Calculated properties

As measured, SrBi2Nb2O9 (Cmc21) has a band gap of 3.43 eV (powder, UV-visible absorption edge). At the vdW-DF2 level, SrBi2Nb2O9 (space group Cmc2_1) shows a calculated electronic band gap of 2.61 eV.
Measurements on Fe3O4 (Fd-3m) find a = 8.395 Å (magnetite (spinel), 296 K, X-ray diffraction). According to AM05, magnetite (Fe3O4) (space group Fd-3m) has a unit-cell edge length a of 8.266 Å.